{"compound": "cubic K₃SbS₃", "space_group": "P2₁3", "method": "DFT-r2SCAN", "volume [Å^3/atom]": 30.5}
{"compound": "tetragonal Sc₂O", "space_group": "I4₁/amd", "method": "DFT-r2SCAN", "volume [Å^3/atom]": 15.5}
{"compound": "NiMnFeS4", "space_group": "Imma", "method": "DFT-r2SCAN", "volume [Å^3/atom]": 17.0}
{"compound": "monoclinic SnHgCu₂Se₂S₂", "space_group": "C2", "method": "optB86b-vdW", "volume [Å^3/atom]": 23.2}
{"compound": "LaMg2ZnP3", "space_group": "P63/mmc", "method": "DFT-r2SCAN", "volume [Å^3/atom]": 22.7}
{"compound": "rhombohedral BaPbB₂O₆", "space_group": "R-3", "method": "DFT-r2SCAN", "volume [Å^3/atom]": 13.7}
{"compound": "orthorhombic AlZnCa₃", "space_group": "Cmcm", "method": "vdW-DF-cx", "volume [Å^3/atom]": 27.7}
{"compound": "Bi3OSe3", "space_group": "P63/m", "method": "r2SCAN+rVV10", "volume [Å^3/atom]": 28.0}
{"compound": "cubic Cr₂MgO₄", "space_group": "Fd-3m", "experiment": "volume = 10.32 Å³/atom (293 K, diffraction)", "method": "DFT-r2SCAN", "volume [Å^3/atom]": 10.3}
{"compound": "CdBeSe2", "space_group": "I-42d", "method": "r2SCAN+rVV10", "volume [Å^3/atom]": 21.9}
{"compound": "orthorhombic CaSO₃", "space_group": "Pnma", "method": "DFT-r2SCAN", "volume [Å^3/atom]": 13.8}
{"compound": "Hf2TiO6", "space_group": "Pbcn", "method": "r2SCAN+rVV10", "volume [Å^3/atom]": 11.3}
{"compound": "BaCa2MgSi2O8", "space_group": "P-3", "experiment": "volume = 12.38 Å³/atom (diffraction)", "method": "DFT-r2SCAN", "volume [Å^3/atom]": 12.4}
{"compound": "monoclinic Mo₂Er₂C₃", "space_group": "C2/m", "experiment": "volume = 14.35 Å³/atom (diffraction)", "method": "DFT-r2SCAN", "volume [Å^3/atom]": 14.4}
{"compound": "orthorhombic Pd₃Te₂", "space_group": "Cmcm", "method": "r2SCAN+rVV10", "volume [Å^3/atom]": 19.6}
{"compound": "monoclinic PaCF", "space_group": "C2/m", "method": "DFT-r2SCAN", "volume [Å^3/atom]": 14.2}
{"compound": "CaRhO4", "space_group": "Pbcn", "method": "DFT-r2SCAN", "volume [Å^3/atom]": 13.4}
{"compound": "NaAs", "space_group": "P21/c", "method": "r2SCAN+rVV10", "volume [Å^3/atom]": 23.0}
{"compound": "hexagonal ZnAuBa", "space_group": "P6₃/mmc", "method": "DFT-r2SCAN", "volume [Å^3/atom]": 27.9}
{"compound": "tetragonal Al₂CuO₄", "space_group": "I4₁/amd", "experiment": "Al2CuO4 (Fd-3m): volume = 9.40 Å³/atom (diffraction)", "method": "r2SCAN+U", "volume [Å^3/atom]": 9.3}
{"compound": "orthorhombic Ru₂SiB₂", "space_group": "Cmmm", "method": "DFT-r2SCAN", "volume [Å^3/atom]": 10.2}
{"compound": "hexagonal Cs₂S₂O₆", "space_group": "P6₃mc", "experiment": "volume = 20.19 Å³/atom (diffraction)", "method": "DFT-r2SCAN", "volume [Å^3/atom]": 20.4}
{"compound": "tetragonal GaSc₄S₃", "space_group": "I4/mmm", "method": "DFT-r2SCAN", "volume [Å^3/atom]": 18.5}
{"compound": "smithsonite (ZnCO₃)", "experiment": "volume = 9.39 Å³/atom (diffraction)", "method": "r2SCAN+rVV10", "volume [Å^3/atom]": 9.2}